Simulation summary

Formula & Symmetry & System & Theory & Remark & Result & observed \\
\hline
corundum V2O3 & R-3c & at 15 GPa & PBEsol & - & unit-cell parameter a 4.670 Å; c 14.10 Å; density 5.608 g/cc; average nearest-neighbor distance 1.911 Å; average nearest-neighbor distance at the 6-coordinate V site 1.948 Å & V2O3 (R-3c) at ambient pressure: density 4.87 g/cm³ (293 K); V2O3 (corundum, R-3c) at ambient pressure: a = 4.952, c = 14.003 Å (single crystal, metallic phase) \\
rhombohedral scandium aluminate & R32 & (10-10) plane strained biaxially by +1.5% & rigid-ion Morse (force field) & - & atomic volume 10.3 Å³/atom & unstrained ScAlO3 (Pnma): volume 9.30 Å³/atom (diffraction) \\
tetragonal Ni6GaSi & P4/mmm & +2% [110] uniaxial strain & WC & - & density of states N(E) averaged over approximately E_F ± 0.2 eV 0.920 states/eV per atom & - \\
LaLuAl2O6 & R32 & +2% uniaxial strain along [0001] & HSE06@PBE & - & calculated min. direct gap 7.194 eV & - \\
Hg2ZnTe3 & C2 & +1% biaxial strain in the (100) plane & PET-OMat-S (machine-learned potential) & - & wavenumber of the lowest-lying optical phonon at the Brillouin zone centre (negative if imaginary) 23.78 1/cm & - \\
orthorhombic Si2P2O & Cmc21 & (001) plane strained biaxially by +2% & PBE & - & unit-cell parameter a 10.31 Å; cell parameter along the b axis 6.495 Å; c 5.893 Å; density 2.258 g/cc; average nearest-neighbor distance 1.914 Å; smallest first-neighbour distance of oxygen 1.688 Å & - \\
rhombohedral Al2PAs & R3m & - & GFN1-xTB (tight binding) & - & wavenumber of the lowest-lying optical phonon at the Brillouin zone centre (negative if imaginary) 66.57 1/cm & - \\
Ag2As2SnS6 & P-3 & - & PBE & - & wavenumber of the lowest-lying optical phonon at the Brillouin zone centre (negative if imaginary) 46.27 1/cm & - \\
zinc-blende SnC & F-43m & - & rev-vdW-DF2 & - & atomic volume 16.3 Å³/atom & - \\
orthorhombic Mn2NiHgAl4 & Pmmm & - & r2SCAN & - & magnetic moment 0.71 Bohr magnetons per atom & - \\
Ba2Au2CS & P-6m2 & - & HSE06 & - & calculated bandgap energy 0.00 eV & - \\
Si & Ia-3 & -2% biaxial strain in the (001) plane & SCC-DFTB (tight binding) & - & E_strain 10.50 meV per atom; avg. in-plane stress (+ = tension) -4.674 GPa & - \\
gallium telluride & - & ultrathin sheet & PBEsol & - & E_vac − E_CBM 3.83 eV & - \\
cubic STO & Pm-3m & same cell size and shape as SrHfO3 & r2SCAN & - & calculated bandgap energy 1.95 eV & unstrained SrTiO3 (Pm-3m): band gap 3.2 eV (bulk) \\
hexagonal In2GaAlSe6 & P-6m2 & - & PBE+D3 & doubtful: it includes the strain energy of another functional's geometry & E_f -0.48 eV atom⁻¹ & - \\
Ca3WO6 & P21/c & +0.8% biaxial strain in the (001) plane & SevenNet-l3i5 (machine-learned potential) & - & E_strain 1.237 meV per atom; avg. in-plane stress (+ = tension) 1.840 GPa & - \\